{"compound": "benitoite (TiBaSi3O9)", "method": "r²SCAN+D3", "calculated band gap Eg [eV]": 3.73}
{"compound": "Mn3O4 (manganomanganic oxide)", "space_group": "No. 141", "system": "structure from r2SCAN with a Hubbard U correction", "method": "PBE0", "calculated band gap Eg [eV]": 3.53}
{"compound": "orthorhombic SiP", "space_group": "Cmc21", "method": "B3LYP", "remark": "it relaxed far from the starting structure", "calculated band gap Eg [eV]": 3.00, "lab value": "band gap 1.71 eV"}
{"compound": "rock-salt barium monoselenide", "space_group": "No. 225", "method": "HSE06+D3", "calculated band gap Eg [eV]": 2.74, "lab value": "band gap 3.7 eV"}
{"compound": "Na2Ti3O7 (disodium trititanate)", "space_group": "No. 11", "system": "using the r²SCAN-relaxed structure", "method": "hybrid DFT (HSE06)", "calculated band gap Eg [eV]": 4.82, "lab value": "optical gap 3.7 eV (pristine, undoped, UV-vis diffuse reflectance)"}
{"compound": "Sn3HgCs2S8", "space_group": "No. 19", "system": "r2SCAN+rVV10 optimized structure", "method": "r²SCANh", "calculated band gap Eg [eV]": 2.61, "lab value": "band gap 2.72 eV (orthorhombic)"}
{"compound": "Cs2Ba3P4O14", "space_group": "No. 19", "method": "r²SCAN0", "calculated band gap Eg [eV]": 7.72}
{"compound": "α-anhydrous beryllium sulfate", "method": "HSE06+D3", "calculated band gap Eg [eV]": 9.29}
{"compound": "BaPdI4O12", "space_group": "No. 1", "system": "using the r²SCAN-relaxed structure", "method": "G0W0 from r²SCAN", "calculated band gap Eg [eV]": 4.14, "lab value": "band gap 1.97 eV (UV-vis diffuse reflectance)"}
{"compound": "AgPdI3O9", "space_group": "No. 2", "system": "using the r²SCAN-relaxed structure", "method": "DD-RSH-CAM with spin-orbit coupling", "calculated band gap Eg [eV]": 4.91}
{"compound": "Y3Al5O12 garnet", "system": "using the r²SCAN-relaxed structure", "method": "PBE0", "calculated band gap Eg [eV]": 7.01, "lab value": "optical gap 6.2 eV (garnet, approximate, ultraviolet absorption)"}
{"compound": "double perovskite barium magnesium tungstate", "space_group": "No. 225", "method": "r²SCANh", "calculated band gap Eg [eV]": 4.18}
{"compound": "orthoferrite YFO", "system": "structure from r2SCAN with a Hubbard U correction", "method": "CAM-B3LYP", "calculated band gap Eg [eV]": 6.74, "lab value": "band gap 2.6 eV"}
{"compound": "Hg3Cs2I8", "space_group": "No. 8", "system": "r2SCAN+rVV10 optimized structure", "method": "HSE06 with spin-orbit coupling", "calculated band gap Eg [eV]": 2.31}
{"compound": "dioptase (CuSiO3·H2O)", "method": "r²SCANh", "calculated band gap Eg [eV]": 3.43, "lab value": "band gap 3.8 eV (rhombohedral dioptase, hexahydrate, powder, 300 K, UV-VIS reflectance)"}
{"compound": "alpha-InCl", "space_group": "P213", "method": "vdW-DF-cx", "calculated band gap Eg [eV]": 2.00}
{"compound": "spinel CdIn2O4", "space_group": "Fd-3m", "system": "on the r2SCAN structure", "method": "CAM-B3LYP", "calculated band gap Eg [eV]": 5.48}
{"compound": "NiO (nickelous oxide)", "space_group": "No. 225", "system": "structure from r2SCAN with a Hubbard U correction", "method": "r²SCAN0", "calculated band gap Eg [eV]": 5.76, "lab value": "band gap 4.0 eV (NaCl type)"}
{"compound": "willemite-type zinc orthogermanate", "system": "using the r²SCAN-relaxed structure", "method": "G0W0 from HSE06", "calculated band gap Eg [eV]": 5.43, "lab value": "band gap 4.4 eV (powder, diffuse reflectance)"}
{"compound": "AgAsSe2", "space_group": "No. 166", "method": "vdW-DF-cx", "calculated band gap Eg [eV]": 0.00, "lab value": "AgAsSe2 (rocksalt (B1), Fm-3m): band gap 0.9 eV"}
{"compound": "Cs2In2Te6O16", "space_group": "No. 2", "system": "using the r²SCAN-relaxed structure", "method": "hybrid DFT (HSE06)", "calculated band gap Eg [eV]": 4.36}
{"compound": "SrO2 (strontium dioxide)", "space_group": "No. 139", "method": "r²SCAN0", "calculated band gap Eg [eV]": 5.63}
{"compound": "Cd4As2Br3", "space_group": "No. 205", "system": "r2SCAN+rVV10 optimized structure", "method": "LC-ωPBE", "calculated band gap Eg [eV]": 6.42}
{"compound": "CuBaTeF", "space_group": "No. 129", "system": "using the r²SCAN-relaxed structure", "method": "HISS", "calculated band gap Eg [eV]": 2.26, "lab value": "band gap 2.3 eV (298 K, bulk sample)"}